DFT results

According to HSE06 hybrid DFT, C8H7Br2NO (P21/c) has a calculated smallest valence-to-conduction band separation at the same k-point of 2.97 eV and a calculated band-gap energy (incl. SOC) of 2.94 eV. At the HSE06 hybrid DFT level, RbAuC2 (P4/mmm) shows a calculated smallest valence-to-conduction band separation at the same k-point of 3.09 eV, a calculated band-gap energy (incl. SOC) of 2.60 eV and a calculated lowest direct bandgap including spin-orbit interaction of 2.72 eV. According to r2SCAN meta-GGA, KY(SeO4)2 (C2/m) has a calculated smallest valence-to-conduction band separation at the same k-point of 4.89 eV. Experimentally, Bi4O4ICl3 (alloy, P4/nmm) has a band gap of 2.24 eV (optical absorption edge). At the HSE06 hybrid DFT level, Bi4O4ICl3 (P4mm) shows a calculated smallest valence-to-conduction band separation at the same k-point of 3.00 eV, a calculated band-gap energy (incl. SOC) of 1.96 eV and a calculated lowest direct bandgap including spin-orbit interaction of 2.29 eV. At the HSE06 hybrid DFT level, Ba2SrSeO6 (Fm-3m) shows a calculated smallest valence-to-conduction band separation at the same k-point of 4.57 eV and a calculated band-gap energy (incl. SOC) of 4.56 eV. According to r²SCAN+rVV10, TlBiO2 (C2/c) has a calculated smallest valence-to-conduction band separation at the same k-point of 2.24 eV and a calculated band-gap energy (incl. SOC) of 1.28 eV. According to HSE06 hybrid DFT, SrNiPaS3 (Cmcm) has a calculated smallest valence-to-conduction band separation at the same k-point of 0.65 eV. At the HSE06 hybrid DFT level, Ti4O7 (C2/m) shows a calculated smallest valence-to-conduction band separation at the same k-point of 2.34 eV. According to r2SCAN meta-GGA, AlGeF5 (Immm) has a calculated smallest valence-to-conduction band separation at the same k-point of 4.94 eV. At the HSE06 hybrid DFT level, monoclinic Ba2TiO4 shows a calculated smallest valence-to-conduction band separation at the same k-point of 5.86 eV and a calculated band-gap energy (incl. SOC) of 5.74 eV. According to HSE06 hybrid DFT, K2Ti2Se5 (C2/c) has a calculated smallest valence-to-conduction band separation at the same k-point of 1.90 eV and a calculated band-gap energy (incl. SOC) of 1.70 eV. At the HSE06 hybrid DFT level, Re3HS4 (C2/m) shows a calculated smallest valence-to-conduction band separation at the same k-point of 2.29 eV, a calculated band-gap energy (incl. SOC) of 1.80 eV and a calculated lowest direct bandgap including spin-orbit interaction of 2.15 eV.